First-principles data

## orthorhombic AgLi₃Pd₄Zr₄ (space group Imm2)
DFT-PBEsol results
near-Fermi-level density of states (DOS, window half-width ≈ 0.4 eV): 0.627 states/eV per atom
highest Γ-point phonon frequency of the simulation cell: 472.6 1/cm

## orthorhombic SeO₂ (space group Pmc2₁), +3% uniaxial strain along [010]
r2SCAN+D3(BJ) results
average volume per atom: 14.3 Å³/atom
experiment: unstrained SeO2 (P42/mbc): volume = 14.75 Å³/atom (286 K, diffraction)

## β-W
GFN1-xTB (tight binding) results
lowest q = 0 optical phonon frequency ν_opt (minus sign if imaginary): 45.05 1/cm

## rhombohedral Ag₂MgBa (space group R3̄m)
BEEF-vdW results
average volume per atom: 29.7 Å³/atom

## hexagonal NaBrF₂ (space group P6₃/mmc), -1.5% uniaxial strain along [0001]
DD-r2SCANH results
computed VBM–CBM gap: 5.76 eV

## orthorhombic ScGeNO₂ (space group Imma)
DFT-r2SCAN results
orientationally averaged effective hole mass (harmonic average): 0.717 mₑ

## rhombohedral Cd₃SnSSe₃ (space group R3m), at 0.5 GPa
DFT-PBEsol results
lowest q = 0 optical phonon frequency ν_opt (minus sign if imaginary): 51.07 1/cm

## trigonal In₃AlO₄F₄ (space group P3m1)
DFT-PBEsol results
remark: doubtful
orientationally averaged effective hole mass (harmonic average): 3.683 mₑ

## MgScAu2Si2 (space group P-6m2)
DFT-HSE06 results
single-crystal elastic constant C33: 149.2 GPa
single-crystal elastic constant C44: 51.86 GPa
ν (Hill average): 0.275
longitudinal wave velocity of the polycrystalline aggregate: 4.774 km s⁻¹
transverse wave speed cT in a polycrystalline solid: 2.659 km s⁻¹
Debye temperature (elastic): 339.7 K

## orthorhombic AlInB₂As₄ (space group Pmm2), on the lattice of InAlB2P4
evGW@r2SCAN results
computed smallest valence-to-conduction band gap at the same k-point: 0.822 eV

## monoclinic TaFeSe₃ (space group P2₁/m)
rVV10 results
remark: not the ground state
near-Fermi-level density of states (DOS, window half-width ≈ 0.4 eV): 0.572 states/eV per atom
spin polarization around the Fermi energy: 11.30 %
polycrystalline shear modulus in the Voigt-Reuss-Hill approximation: 21.73 GPa
Hill-averaged Young's modulus: 55.49 GPa
highest Γ-point phonon frequency of the simulation cell: 292.8 1/cm
maximum atom-resolved spin moment: 1.654 μB

## SnTiS2Se2 (space group P3m1), at 4 GPa
r2SCAN+rVV10 results
volume change: -8.799 %